DFT results

With WC, we obtain for the Al4 In1 P1 Sb4(100) surface (No. 82) (d_slab = 14.4 Å) a calculated minimum direct band gap of 0.601 eV.

Calculations on the Ga1 N2 Sc1(10-10) surface (No. 166) (d_slab = 4.5 Å) with hybrid DFT (HSE06) yield a calculated minimum direct band gap of 0.799 eV.

With DFT (r2SCAN), we obtain for the sodium bifluoride(001) surface (No. 58) (d_slab = 6.9 Å) a calculated minimum direct band gap of 7.665 eV.

Calculations on a sheet of GaS2 (P-1) (2 layers) with MGGAC yield a calculated minimum direct band gap of 1.997 eV.

With DFT (PBEsol), we obtain for F6 Mg1 Pb1 (No. 148) a calculated minimum direct band gap of 3.281 eV.

With mTASK, we obtain for an ultrathin sheet of B2 F8 Mg1 (No. 12) (2L) (remark: doubtful: the result may have an error that comes from the set-up or the analysis) a calculated minimum direct band gap of 11.25 eV.

Calculations on the (010) surface of Zn3SSe2 (Cc) (5.9 Å film) with HISS yield a calculated minimum direct band gap of 3.472 eV.

Calculations on InSb5Se4Te5 (Cm) with r2SCAN+D3(BJ) yield a calculated minimum direct band gap of 0.546 eV.

Calculations on the Ge1 K2 Mg1 S4(100) surface (No. 5) (d_slab = 10.6 Å) with HISS+SOC yield a calculated minimum direct band gap of 4.015 eV.

With HISS+SOC, we obtain for Bi2 Cs5 Cu1 (No. 166) a calculated minimum direct band gap of 1.051 eV.

Calculations on Ge1 S1 Se1 (No. 14) with HSE06+D3 yield a calculated minimum direct band gap of 3.149 eV.

Calculations on the Ba2 F1 O3 Y1(100) surface (No. 129) (d_slab = 10.8 Å) with HSE12s yield a calculated minimum direct band gap of 3.609 eV.

Calculations on the (11-20) surface of BeHgS2 (R3m) (5.6 Å film) with LDA+SOC yield a calculated minimum direct band gap of 1.750 eV.

With HSEsol, we obtain for barium carbide (No. 15) a calculated minimum direct band gap of 3.254 eV.

With optB88-vdW, we obtain for Al4 As1 P1 Sb2 (No. 156) a calculated minimum direct band gap of 0.427 eV.

Calculations on TiRhCuSn (F-43m) with optB88-vdW (remark: doubtful: the gap is so narrow that the bands may be crossed or inverted) yield a calculated minimum direct band gap of 0.948 eV.

With hybrid DFT (HSE06), we obtain for the Cu2 Ge1 S2 Se2 Zn1(110) surface (No. 31) (d_slab = 10.0 Å) a calculated minimum direct band gap of 2.112 eV. In experiments on Cu2 Ge1 S2 Se2 Zn1 (alloy, I-4), the band gap is 1.69 eV (film, external quantum efficiency edge).

Calculations on Cu2 Si1 Te3 (No. 9) with WC yield a calculated minimum direct band gap of 0.239 eV.

Calculations on a (111) surface slab of ceria (roughly 9 Å in thickness, outermost O sites occupied by S) with hybrid DFT (HSE06) yield a calculated minimum direct band gap of 2.385 eV.

Calculations on the Hg1 Li1 Te2 Tl1(001) surface (No. 12) (d_slab = 9.1 Å) with hybrid DFT (HSE06) yield a calculated minimum direct band gap of 2.027 eV.

With DFT (r2SCAN), we obtain for the Mg1 Sb2 Sr2(110) surface (No. 36) (d_slab = 9.2 Å) a calculated minimum direct band gap of 1.070 eV.

Calculations on Cl4 Mg1 Tl2 (No. 12) with hybrid DFT (HSE06) yield a calculated minimum direct band gap of 4.707 eV and a hole conductivity effective mass (directional harmonic mean) of 1.039 m0.

With r2SCAN+D3(BJ), we obtain for an ultrathin sheet of Hf3 Pt1 S8 (No. 10) (1-layer slab) a calculated minimum direct band gap of 1.659 eV.

With hybrid DFT (HSE06), we obtain for the (11-20) surface of LaLuO3 (P63/mmc) (3.8 Å film) a calculated minimum direct band gap of 4.264 eV. Experiment gives bulk LaLuO3 (perovskite, Pnma) an optical gap of 5.6 eV.